r2SCAN predicts that L12 ZrIr3 [Pm-3m] has a mean linear thermal expansion at 300 K of 6.9 ppm/K, a mean linear thermal expansion from 300 to 1000 K of 7.2 ppm/K, a fully quasi harmonic thermal expansion at 300 K of 7.2 ppm/K, an electrons part of thermal expansion of 0.1 ppm/K, a mean Gruneisen parameter at 300 K of 2.27 and a thermal pressure at 300 K of 5.9 MPa/K. r2SCAN gives CuHfSiAs [P4/nmm] a mean linear thermal expansion at 300 K of 10.8 ppm/K, a mean linear thermal expansion from 300 to 1000 K of 11.4 ppm/K, a fully quasi harmonic thermal expansion at 300 K of 11.5 ppm/K, a mean Gruneisen parameter at 300 K of 1.77, a thermal pressure at 300 K of 4.3 MPa/K and a zero point swelling of 0.45 % of volume. r2SCAN predicts that IrF3 [R-3c] has a mean linear thermal expansion at 300 K of 10.8 ppm/K, a fully quasi harmonic thermal expansion at 300 K of 11.3 ppm/K, a mean Gruneisen parameter at 300 K of 0.76, a thermal pressure at 300 K of 2.1 MPa/K, a zero point swelling of 0.95 % of volume and a volume at 300 K of 12.27 Å³/atom. Experimentally, it has a volume of 12.13 Å³/atom (diffraction). r2SCAN predicts that epsilon-V4Ag2O11 has a mean linear thermal expansion at 300 K of 17.7 ppm/K, a fully quasi harmonic thermal expansion at 300 K of 19.9 ppm/K, a mean Gruneisen parameter at 300 K of 1.50, a thermal pressure at 300 K of 3.9 MPa/K, a zero point swelling of 0.78 % of volume and a volume at 300 K of 12.20 Å³/atom. As measured, V4Ag2O11 (C2/m) has a volume of 12.13 Å³/atom (diffraction).